formula; space group; case; theory; remark; result; lab value
cubic BaPtAs; P2₁3, #198; -; DFT (r2SCAN); doubtful: it includes the strain energy of another functional's geometry; formation energy per atom -1.1 eV per atom; -
beta-MoSi2; P6222; -; rSCAN; -; computed bandgap 0.1 eV; -
trigonal ordered CdS₀.₅Te₀.₅; P3m1, #156; -; PBE+D4; doubtful: the gap is so narrow that the bands may be crossed or inverted; computed bandgap 0.1 eV; -
rhombohedral CaFe₂ZrO₆; R32, #155; -; DFT-PBEsol; -; formation energy per atom -2.2 eV per atom; -
cubic MoGe; P2₁3, #198; -1% (001) biaxial strain; DFT (r2SCAN); -; average DOS within approximately ±0.2 eV of the Fermi level 0.692 states/eV per atom; -
MoSbS3; P3m1; -; rev-vdW-DF2; -; average DOS within approximately ±0.2 eV of the Fermi level 0.511 states/eV per atom; -
monoclinic RbCoMnF₆; C2/m, #12; -; DFT (r2SCAN); -; magnetization M 0.3 μB per atom; -
D023 HfAl₃; -; +0.75% (100) biaxial strain; vdW-DF-cx; -; average DOS within approximately ±0.2 eV of the Fermi level 0.285 states/eV per atom; -
rhombohedral MnFeO₃; R3c, #161; -; hybrid DFT (HSE06); not the ground state; computed bandgap 0.0 eV; -
monoclinic HfSi₂O₆; C2, #5; -; DFT-PBE; -; volume 16 Å³ per atom; -
monoclinic ordered In₀.₄Al₀.₆As; C2, #5; +1% (001) biaxial strain; PBE+D3(BJ); -; conduction-band effective mass 0.05 m₀; -
cubic ordered Sc₀.₂₅In₀.₇₅N; Pm3̄m, #221; uniaxial strain ∥ [111]: +2.4%, transverse dimensions constant; PET-MAD-S 1.6 (machine-learned potential); -; softest optical mode frequency at q = 0 (negative if unstable) 124.5 cm^-1; -
trigonal ScInYN₃; P3̄m1, #164; -; PET-OMAD-S (machine-learned potential); -; softest optical mode frequency at q = 0 (negative if unstable) 73.01 cm^-1; -
rhombohedral CuGaPCl; R3m, #160; +3% uniaxial deformation along [0001]; GLLB-SC; -; computed bandgap 2.5 eV; -
t-ZrO₂; -; -2.4% (001) biaxial strain; LAK; -; volume 11 Å³ per atom; unstrained ZrO2 (P42/nmc): volume = 11.13 Å³/atom (diffraction)
MgHgI4; P-4m2; -1.5% biaxial strain in the (001) plane; optB88-vdW; -; volume 40 Å³ per atom; -
hexagonal Sn₆SiO₈; P6₃mc, #186; +0.5% uniaxial deformation along [0001]; PET-OMat-S (machine-learned potential); -; volume 19 Å³ per atom; unstrained Sn6SiO8 (P63mc): volume = 18.77 Å³/atom (diffraction)
willemite-II Si₃N₄; -; -; TPSS; -; computed bandgap 4.1 eV; Si3N4 (amorphous): band gap = 5.0 eV (298 K)
trigonal InAlNSb; P3m1, #156; -; DFT (r2SCAN); -; average DOS within approximately ±0.2 eV of the Fermi level 0.206 states/eV per atom; -
hexagonal NaSnP; P6₃mc, #186; +3% biaxial strain in (101̄0), no Poisson relaxation; RPBE; doubtful; conduction-band effective mass 0.28 m₀; -
TiSi4C5; I-4m2; -; GFN1-xTB (tight binding); without LO-TO splitting; maximum zone-center phonon frequency (no LO-TO splitting) 770 cm^-1; -
Ba2ZnSb2; Ibam; -; DFT-PBEsol; -; computed bandgap 0.3 eV; -
orthorhombic IrAuGe₂; Pmn2₁, #31; -; DFT-PBEsol; -; volume 17 Å³ per atom; -
TiNiSi4; Amm2; -; DFT-PBE; -; average DOS within approximately ±0.2 eV of the Fermi level 0.556 states/eV per atom; -